Simulation summary

According to DFT-r2SCAN, Cu3AsSe4 in P-43m, cubic (remark: without LO-TO splitting) has an ω_max(Γ) of 214 cm^-1.

At the DFT-PBEsol level, Al3CuTi2 in R-3m, rhombohedral (+0.75% (11-20) biaxial strain) shows a magnetic moment per atom of 0.06 μ_B/atom.

At the DFT-HSE06 level, MgCa2N6C6O6 in R-3, rhombohedral shows an average volume per atom of 10.2 Å³/atom.

According to HISS, cassiterite (tin dioxide) (+1.5% biaxial strain parallel to (100), zero out-of-plane strain) has a lowest zone-center optical phonon frequency (negative if imaginary) of 157.7 cm^-1.

At the r²SCAN+D4 level, Al5P2As3 in I-4m2, tetragonal (at p = 6 GPa) shows a lowest zone-center optical phonon frequency (negative if imaginary) of 78.46 cm^-1, a relative permittivity εr (electronic contribution, averaged over directions) of 7.706 and a long-wavelength refractive index n∞ averaged over polarisation directions of 2.776.

At the PBEsol+DMFT level, TlCoF6 in R-3 shows a maximum dynamically screened moment of a d shell in the paramagnetic state of 3.807 μB and a maximum instantaneous local moment of a d shell of 3.830 μB.

At the rMS-RPBEl level, CuPtRhNb in I-4m2, tetragonal shows a density of states within about 0.2 eV of the Fermi energy of 0.410 states/eV per atom and an avg. Fermi velocity vF of 5.763 10⁵ m/s.

At the DFT-r2SCAN level, HgZnZr2Sc8 in I4/mmm, tetragonal (-1% [110] uniaxial strain) (remark: without LO-TO splitting) shows an ω_max(Γ) of 226 cm^-1.

At the DFT (LDA) level, In6ScY in P4/mmm, tetragonal shows a density of states within about 0.2 eV of the Fermi energy of 0.548 states/eV per atom.

According to DFT-HSE06, AuPbSnI7 in P1, triclinic has a calculated band gap of 1.38 eV.

At the DFT-HSE06 level, B2Al2N3As in Cmm2, orthorhombic shows an average volume per atom of 10.2 Å³/atom.

According to DFT-PBEsol, LuFrSe2 in R-3m, rhombohedral has a lowest zone-center optical phonon frequency (negative if imaginary) of 44.86 cm^-1, a relative permittivity εr (electronic contribution, averaged over directions) of 6.257, a long-wavelength refractive index n∞ averaged over polarisation directions of 2.501 and a linear birefringence (e-ray index minus o-ray index) of -0.128.

According to DFT-r2SCAN, GaAuPtMg2 in C2/c, monoclinic has a calculated band gap of 0.00 eV.

At the r²SCAN+D3(BJ)-ATM level, Ca5Se4Te in I4/m, tetragonal shows an average volume per atom of 27.0 Å³/atom.

According to DFT-r2SCAN, tantalum diboride in Pmmn, orthorhombic has an enthalpy of formation of -0.33 eV/atom. In the lab, TaB2 (hexagonal, P6/mmm) shows a formation enthalpy of -209.2 kJ/mol, or -0.7227 eV/atom (298 K).

According to DFT-r2SCAN, AlCo2Cr in Fm-3m, cubic (+2% (001) biaxial strain) has a calculated band gap of 0.00 eV. In experiments on unstrained AlCo2Cr (L2_1, Fm-3m), the band gap is 0 eV (metallic, no gap).

According to r²SCAN+rVV10, SnSb4Se7 in P-3m1, trigonal (remark: without LO-TO splitting) has an ω_max(Γ) of 206 cm^-1.

At the DFT-r2SCAN level, Ga3Co2Mn in P4/mmm, tetragonal (-3.6% biaxial strain parallel to (110), zero out-of-plane strain) shows a lowest zone-center optical phonon frequency (negative if imaginary) of 118.4 cm^-1.

According to DFT-PBEsol, NiV5 in Cmmm, orthorhombic (fixed V5Pt cell) has a lowest zone-center optical phonon frequency (negative if imaginary) of 132.7 cm^-1.

At the DFT-r2SCAN level, CdZn5S3Te3 in P3m1 shows a ρ_calc of 5.103 g/cc, a nearest-neighbor distance averaged over all atoms of 2.455 Å, a cell length a of 4.104 Å, a length of lattice vector c of 20.49 Å and a mean bond length between the Cd site and its 4 nearest neighbours of 2.684 Å.

According to evGW@r²SCAN, GaAsSiSe in P3m1, trigonal has a calculated band gap of 1.67 eV.

According to DFT-r2SCAN, ScLa4 in I4/m, tetragonal (remark: doubtful) has a ρ(300 K) of 181.6 micro-ohm cm.

According to DFT-HSE06, ZnCd3STe3 in R3m, rhombohedral (-3% (11-20) biaxial strain) (remark: without LO-TO splitting) has an ω_max(Γ) of 282 cm^-1.

At the HISS level, Be2SnSiAs4 in I-4 shows an effective mass of electrons of 0.29 m_0.

According to PET-OMat-S (machine-learned potential), rock-salt MgSe in Fm-3m (+2.4% uniaxial strain along [001]) has an average volume per atom of 21.2 Å³/atom.

At the PET-MAD-S 1.6 (machine-learned potential) level, Sc3Ru2Cu in P4/mmm shows a lowest zone-center optical phonon frequency (negative if imaginary) of 85.86 cm^-1.

According to non-SCC DFTB (tight binding), 15R-silicon carbide (+1.6% (11-20) biaxial strain) has an average volume per atom of 10.8 Å³/atom. Experimentally, unstrained SiC (P3m1) has a volume of 10.35 Å³/atom (diffraction).

At the DFT (LDA) level, WRuIr2 in I4/mmm shows an enthalpy of formation of -0.24 eV/atom.

According to r²SCAN+D3(BJ), indium monotelluride in R3m, rhombohedral (-4.5% (0001) biaxial strain) (remark: without LO-TO splitting) has an ω_max(Γ) of 219 cm^-1.

According to MACE-MPA-0 (machine-learned potential), ZnPb3S3Se in P3m1, trigonal has an enthalpy of formation of -0.44 eV/atom.

At the DFT-PBEsol level, Ga6Sb3SeS2 in C2/m, monoclinic shows a density of states within about 0.4 eV of the Fermi energy of 0.385 states/eV per atom and a highest Gamma-point phonon wavenumber of the calculated cell of 189.5 cm^-1.

At the DFT-r2SCAN level, Zn4TaTi in P4/mmm, tetragonal shows a density of states within about 0.2 eV of the Fermi energy of 0.435 states/eV per atom, a Drude ħω_p (rms average over x, y and z) of 4.829 eV, an intraband plasma frequency ωp (E ∥ ab) of 5.414 eV, a Drude ħω_p (c-axis component) of 3.369 eV, a directionally averaged resistivity–mean free path product of 13.15 10⁻¹⁶ Ω m² and a basal-plane ρλ of 10.27 10⁻¹⁶ Ω m².